Computed values

Compound & Space group & Case & Method & Remark & Volume per atom [Å³ per atom] & observed \\
\hline
HfZr2TiO8 & Pm & +3% biaxial strain in the (001) plane & GGA-PBEsol & - & 19.9 & - \\
BaMnSb$_2$ & I4/mmm & +3% biaxial strain in the (001) plane & MACE-MPA-0 (machine-learned potential) & - & 31.7 & unstrained BaMnSb2 (I4/mmm): volume = 31.22 Å³/atom (diffraction) \\
cubic barium titanate & - & - & vdW-DF-C09 & - & 12.6 & volume = 12.87 Å³/atom (diffraction) \\
ordered GaP$_{0.8}$As$_{0.2}$ & R3m & - & PET-MAD-S 1.6 (machine-learned potential) & - & 20.7 & - \\
GaAl2AsSb2 & P3m1 & -1% biaxial strain in the (11-20) plane & PET-MAD-S 1.6 (machine-learned potential) & - & 26.7 & - \\
KNbO3 & Amm2 & - & PET-OMat-S (machine-learned potential) & - & 13.7 & volume = 12.94 Å³/atom (diffraction) \\
B2 LaZn & - & - & LDA & - & 24.8 & volume = 26.37 Å³/atom (diffraction) \\
V$_2$WN$_3$ & P$\bar{6}$2c & - & PET-OMAD-S (machine-learned potential) & - & 9.0 & - \\
WOSe & P$\bar{6}$m2 & -3% uniaxial strain along [0001] & rev-vdW-DF2 & - & 15.3 & - \\
cubic vanadium nitride & - & - & WC & - & 8.6 & volume = 8.82 Å³/atom (293 K, diffraction) \\
fcc tin & - & +2.4% uniaxial strain along [111] & GFN1-xTB (tight binding) & - & 20.4 & unstrained Sn (I41/amd): volume = 27.06 Å³/atom (298 K, diffraction) \\
CrCS & Pmn2$_1$ & -0.8% biaxial strain in the (001) plane & MACE-MPA-0 (machine-learned potential) & doubtful: it relaxed to a cell whose proportions differ from the given one's by over 8% & 11.9 & - \\
Sc$_5$VN$_6$ & P$\bar{3}$m1 & - & PET-OMat-S (machine-learned potential) & - & 11.0 & - \\
4H-silicon carbide & - & - & LDA & - & 10.3 & SiC (R3m): volume = 10.35 Å³/atom (diffraction) \\
CuAu-ordered In$_{0.5}$Ga$_{0.5}$Sb & - & -2% biaxial strain in the (001) plane & GGA-PBEsol & - & 30.9 & - \\
Ti$_3$Sn & Fm$\bar{3}$m & - & GGA-PBEsol & - & 17.3 & - \\
dhcp aluminum & P6$_3$/mmc & - & r²SCAN+D3(BJ) & - & 15.6 & Al (Fm-3m): volume = 16.41 Å³/atom (diffraction) \\
TaNb3C4 & Pmm2 & +1.2% biaxial strain in the (100) plane & PET-MAD-S 1.6 (machine-learned potential) & - & 11.8 & - \\
Li$_2$TaNbO$_6$ & R3 & +4.5% biaxial strain in the (0001) plane & GGA-PBE & - & 12.5 & - \\
In$_2$Ga$_2$SSe$_3$ & P3m1 & -0.5% biaxial strain in the (0001) plane & PET-OMat-S+D3(BJ) (machine-learned potential) & - & 25.9 & - \\
FeCo$_9$ & Amm2 & at 3 GPa & PET-OMat-S (machine-learned potential) & - & 10.0 & - \\
lutetium oxide & R$\bar{3}$ & - & AM05 & - & 13.9 & Lu2O3 (I213): volume = 13.94 Å³/atom (diffraction) \\
Cd$_5$Hg$_2$S$_7$ & R3m & - & LDA & - & 24.5 & - \\
PbPdS$_2$ & Imma & at 4 GPa & r²SCAN & - & 20.6 & - \\